First-principles data

PBE run on VNbO₄ (space group Cmmm) finished: net moment = 0.3 μB per atom
optB88-vdW run on C15 ZrFe2 (space group Fd-3m) finished: net moment = 0.9 μB per atom [measured: saturation moment per atom = 1.153 μB (single crystal, 4.2 K, saturation magnetization)]
vdW-DF run on FeTaSe4 (space group Cmmm) (remark: not the ground state) finished: net moment = 0.3 μB per atom
PBE run on MoCr₃O₈ (space group Pm) finished: net moment = 0.6 μB per atom